{"formula": "tetragonal Sc5RuAg4", "sg": "#123", "xc": "PET-OMat-S (machine-learned potential)", "bulk modulus [GPa]": 88}
{"formula": "monoclinic La2V2C3", "sg": "#12", "xc": "r²SCAN", "heat of formation [eV per atom]": -0.49}
{"formula": "tetragonal PbZn4S5", "sg": "#139", "xc": "PET-OMat-S (machine-learned potential)", "heat of formation [eV per atom]": -0.40}
{"formula": "KMn2F7", "sg": "Cmmm", "xc": "HSE", "largest local spin magnetic moment μ_spin [μB]": 3.443}
{"formula": "C9Fe3O9Te2", "sg": "P-1", "case": "at 1.5 GPa", "xc": "r2SCAN+rVV10", "maximum first-shell Fe–neighbour separation r_max [Å]": 1.781, "volume change [%]": -9.071}
{"formula": "Sr2CuO2I", "sg": "R-3m", "xc": "GGA-PBEsol", "crystallographic density Dx [g cm⁻³]": 4.712, "mean nearest-neighbor separation [Å]": 2.276, "lattice parameter along the a axis [Å]": 4.066, "cell length c [Å]": 29.38, "Cu-site bond length averaged over the 2 nearest neighbours [Å]": 1.794}
{"formula": "Na2NiO3", "sg": "C2/m", "case": "on the lattice of Na2PdO3", "xc": "GGA-PBEsol", "computed minimum direct band gap [eV]": 0.681}
{"formula": "rocksaline MgMoN2", "xc": "r²SCAN", "mean atomic volume [Å³/atom]": 9.6, "lab value": "volume 9.68 Å³/atom (298 K, diffraction)"}
{"formula": "rhombohedral arsenous chloride", "sg": "#148", "xc": "r2SCAN-L", "computed energy band gap [eV]": 4.13}
{"formula": "tetragonal LaKF4", "sg": "#123", "xc": "DD-r2SCANH", "computed minimum direct band gap [eV]": 12.33}
{"formula": "CoNiSn", "sg": "P-62m", "xc": "AM05", "density of states N(E) averaged over approximately EF ± 0.2 eV [states/eV per atom]": 1.079}
{"formula": "tetragonal K2CAs2", "sg": "#139", "xc": "r²SCAN", "crystallographic density Dx [g cm⁻³]": 2.115, "mean nearest-neighbor separation [Å]": 2.406, "lattice parameter along the a axis [Å]": 6.678, "cell length c [Å]": 8.455, "first-shell ⟨d⟩ at the As site [Å]": 1.772}
{"formula": "tetragonal Cd3MnS3Se", "sg": "#123", "xc": "LDA+SOC", "remark": "not the ground state", "density of states N(E) averaged over approximately EF ± 0.2 eV [states/eV per atom]": 0.113, "largest local spin magnetic moment μ_spin [μB]": 4.286, "highest atom-resolved orbital moment mL in absolute value [μB]": 0.004}
{"formula": "Co4Pd3Ni", "sg": "Immm", "xc": "r2SCAN-L", "density of states N(E) averaged over approximately EF ± 0.2 eV [states/eV per atom]": 0.816, "spin polarisation near the Fermi level [%]": -71.66, "largest local spin magnetic moment μ_spin [μB]": 1.951}
{"formula": "rhombohedral NbMoSi3C5", "sg": "#160", "xc": "vdW-DF2", "density of states N(E) averaged over approximately EF ± 0.2 eV [states/eV per atom]": 0.413}
{"formula": "CsCl-type iron monoaluminide", "case": "under uniaxial strain of +1% in the [110] direction", "xc": "MEAM (force field)", "mean atomic volume [Å³/atom]": 12.5, "lab value": "unstrained FeAl (Pm-3m): volume 12.32 Å³/atom (diffraction)"}
{"formula": "monoclinic Cd5ZnS2Te4", "sg": "#8", "xc": "GGA-PBEsol", "hole eff. mass (directional harmonic avg.) [m_0]": 0.160}
{"formula": "cubic Sc4GeTe3", "sg": "#221", "case": "(001)-plane biaxial strain: +2%", "xc": "GGA-PBEsol", "mean atomic volume [Å³/atom]": 24.1}
{"formula": "hexagonal xenon", "sg": "#194", "xc": "MS0", "remark": "doubtful: it includes the strain energy of another functional's geometry", "total energy with respect to the face-centered cubic phase [meV/atom]": -0.26}
{"formula": "rhombohedral ZnHfS3", "sg": "#148", "case": "P = 6 GPa", "xc": "GGA-PBEsol", "hole eff. mass (directional harmonic avg.) [m_0]": 0.511}
{"formula": "hexagonal Cu2SnSb", "sg": "#187", "case": "in the Ni2SnSb lattice", "xc": "OFR2", "remark": "doubtful", "mean Fermi speed [10⁵ m/s]": 9.039}
{"formula": "CS14", "sg": "R-3m", "xc": "HSE06+D3", "computed minimum direct band gap [eV]": 3.775, "hole eff. mass (directional harmonic avg.) [m_0]": 2.890}
{"formula": "cubic ZnRhTe", "sg": "#216", "case": "(110)-plane biaxial strain: -2.4%", "xc": "r²SCAN", "density of states N(E) averaged over approximately EF ± 0.2 eV [states/eV per atom]": 0.437, "mean Fermi speed [10⁵ m/s]": 6.407, "energy difference ΔE with respect to the unstrained lattice [meV/atom]": 8.980, "average of the two in-plane principal stresses (tension taken as positive) [GPa]": -3.130}
{"formula": "monoclinic Ag2CaI4", "sg": "#12", "xc": "r²SCAN", "crystallographic density Dx [g cm⁻³]": 4.794, "mean nearest-neighbor separation [Å]": 2.823, "lattice parameter along the a axis [Å]": 14.55, "unit-cell parameter b [Å]": 4.628, "cell length c [Å]": 7.987, "lattice angle β of the conventional cell [deg]": 100.5}
{"formula": "tetragonal CdCuO2", "sg": "#122", "xc": "MACE-MPA-0 (machine-learned potential)", "mean atomic volume [Å³/atom]": 14.2}
{"formula": "Sb4SSeTe4", "case": "sheet", "xc": "GGA-PBEsol", "effective mass of electrons [m_0]": 0.11}
{"formula": "rhombohedral PbHfS3", "sg": "#161", "case": "-2.4% biaxial strain in (0001), no Poisson relaxation", "xc": "B1WC", "computed energy band gap [eV]": 1.81}
{"formula": "As2S3", "sg": "P-1", "case": "+1% biaxial strain in the (001) plane", "xc": "HSE06+D3", "computed minimum direct band gap [eV]": 3.081, "energy difference ΔE with respect to the unstrained lattice [meV/atom]": 0.804, "average of the two in-plane principal stresses (tension taken as positive) [GPa]": 0.507, "lab value": "unstrained As2S3 (phase not stated): smallest direct gap 2.9 eV (single crystal, optical absorption and reflectivity)"}
{"formula": "orthorhombic Nb2Ni", "sg": "#65", "case": "Amm2 ordering", "xc": "optB86b-vdW", "remark": "doubtful: it includes the strain energy of another functional's geometry", "ΔE relative to the Fmmm configuration [meV/atom]": 91.32}
{"formula": "Mn5Ir4", "sg": "I4/mmm", "xc": "vdW-DF-cx", "remark": "not the ground state; doubtful", "magnetization M [Bohr magnetons per atom]": 0.80}
{"formula": "C12H16Cl4N2O6Pt", "sg": "P-1", "case": "at 4 GPa", "xc": "PET-MAD-S 1.6+D3(BJ) (machine-learned potential)", "mean atomic volume [Å³/atom]": 9.3, "lab value": "C12H16Cl4N2O6Pt (P-1) at ambient pressure: volume 11.36 Å³/atom (173 K, diffraction)"}
{"formula": "orthorhombic triiron boride", "sg": "#62", "xc": "TM", "magnetization M [Bohr magnetons per atom]": 1.47}